InGaN$_2$ (P3m1), -1.5% uniaxial deformation along [1$\bar{1}$00] by DFT (PBEsol) (remark: without LO-TO splitting) -> highest Γ-point phonon frequency 650 cm-1
TaNbS$_5$ (P2$_1$/m) by MACE-MPA-0 (machine-learned potential) (remark: doubtful: it relaxed to a cell whose proportions differ from the given one's by over 8%; without LO-TO splitting) -> highest Γ-point phonon frequency 513 cm-1
GaAl$_3$N$_4$ (P3m1), (0001)-plane biaxial strain: -1.5% by DFT (PBEsol) (remark: without LO-TO splitting) -> highest Γ-point phonon frequency 823 cm-1
Li$_2$BiAsF$_{12}$ (P$\bar{1}$) by DFT (PBE) (remark: without LO-TO splitting) -> highest Γ-point phonon frequency 654 cm-1
WMo2 (P-3m1), +1% biaxial strain in the (0001) plane, other dimensions held by DFT (PBEsol) (remark: without LO-TO splitting) -> highest Γ-point phonon frequency 230 cm-1
delafossite AgInO$_2$, (10$\bar{1}$0)-plane biaxial strain: -2.4% by PET-OMAD-S (machine-learned potential) (remark: without LO-TO splitting) -> highest Γ-point phonon frequency 634 cm-1 [experimental value: unstrained AgInO2 (3-layer polytype, R-3m): highest zone-centre phonon = 614 cm⁻¹ (powder, Raman)]
Rb$_2$Mg$_2$SbBi (P4mm), +1% uniaxial deformation along [001] by DFT (PBE) (remark: without LO-TO splitting) -> highest Γ-point phonon frequency 244 cm-1
K$_2$HgTiTe$_4$ (I$\bar{4}$2m), (001) biaxial strain, ε$_∥$ = -4.5%, ε$_⊥$ = 0 by DFT (PBE) (remark: without LO-TO splitting) -> highest Γ-point phonon frequency 256 cm-1
CdZnO$_2$ (P3m1), constrained to the MgZnO$_2$ lattice by BLYP (remark: without LO-TO splitting) -> highest Γ-point phonon frequency 615 cm-1
Ag6AlBi (Pmm2) by PET-MAD-S 1.6 (machine-learned potential) (remark: without LO-TO splitting) -> highest Γ-point phonon frequency 201 cm-1
LaScGe (I4/mmm) by DFT (r2SCAN) (remark: without LO-TO splitting) -> highest Γ-point phonon frequency 240 cm-1
In$_2$AlSb$_2$As (P3m1) by DFT (PBE) (remark: without LO-TO splitting) -> highest Γ-point phonon frequency 333 cm-1